{"formula": "rhombohedral Zn2GeO4", "case": "Ga atom occupying a Ge lattice site (Ga_Ge), 1 in 6", "xc": "r2SCAN", "substitution energy [eV]": 1.99}
{"formula": "Pd20Te7", "sg": "R-3, No. 148", "case": "Sn atom occupying a Pd lattice site (Sn_Pd) (site 1 of 4), 1 in 20", "xc": "LDA", "DOS within ~0.4 eV of EF [states/eV per atom]": 0.496}
{"formula": "NbO", "sg": "Pm-3m", "case": "(110) surface, 6.9 Å film", "xc": "PBEsol", "surface energy per unit area [J/m²]": 2.79}
{"formula": "In2Ni6C(111)", "sg": "Fm-3m, No. 225", "case": "4.3 Å film", "xc": "HISS", "remark": "doubtful: it includes the strain energy of another functional's geometry", "surface energy per unit area [J/m²]": 1.69}
{"formula": "Bi2Pd6Sr3Sb", "sg": "P-3m1, No. 164", "case": "neutral vacancy on the Pd sublattice (V_Pd), 36-atom cell, from the pure elements", "xc": "PBEsol", "formation energy E_f [eV]": 0.82}
{"formula": "Al5Se8", "case": "thin film exposing the (001) face, about 10 Å thick", "xc": "PBEsol", "workfunction [eV]": 5.72}
{"formula": "PdNb2(100)", "sg": "Fmmm, No. 69", "case": "3.6 Å film", "xc": "vdW-DF2", "workfunction [eV]": 3.88}
{"formula": "Ga2Zn2Pt2Mg", "sg": "R-3m, No. 166", "xc": "PBEsol", "bulk modulus B [GPa]": 126}
{"formula": "Li3Cs2I5", "sg": "C2/m, No. 12", "case": "Te atom occupying an I lattice site (Te_I) (3-fold site), 6.67% Te", "xc": "vdW-DF-cx", "theoretical largest energy gap near the Fermi level [eV]": 3.075, "theoretical HOMO-LUMO energy gap ΔEHL [eV]": 0.397}
{"formula": "Nb3Ti3GeSi2(10-10)", "sg": "P-62m, No. 189", "case": "11.8 Å film", "xc": "HSE06", "workfunction [eV]": 4.11}
{"formula": "SrAgZn2In", "sg": "Imm2", "xc": "r2SCAN", "formation enthalpy [eV per atom]": -0.27}
{"formula": "Ga6InAs7", "sg": "Cm, No. 8", "case": "Te atom occupying an As lattice site (Te_As) (site 5 of 7), 1 in 21", "xc": "HSE06", "remark": "doubtful: it includes the strain energy of another functional's geometry", "substitution energy [eV]": 1.17}
{"formula": "RuCa3NaO6", "sg": "R-3c, No. 167", "case": "Ir atom occupying a Ru lattice site (Ir_Ru), 1 in 4", "xc": "r2SCAN", "remark": "not the ground state", "a [Å]": 9.222, "cell length c [Å]": 11.12, "average distance from the dopant site to its 6 nearest neighbors [Å]": 1.975, "per-atom volume change ΔV/V0 [%]": 0.143}
{"formula": "ZnCd3Se4", "sg": "P-43m, No. 215", "case": "In atom occupying a Zn lattice site (In_Zn), 1 in 4", "xc": "r2SCAN", "substitution energy [eV]": 1.03}
{"formula": "sulvanite NbCu3Te4", "sg": "P-43m, No. 215", "xc": "r2SCAN", "a [Å]": 5.962, "measured": "a = 5.923 Å (powder)"}
{"formula": "Nb2LaRb2O7Cl", "sg": "P4/mmm, No. 123", "case": "N atom occupying an O lattice site (N_O) (6-fold site), 7.14% N", "xc": "PBEsol", "total spin moment ms of the cell [Bohr magnetons]": 1}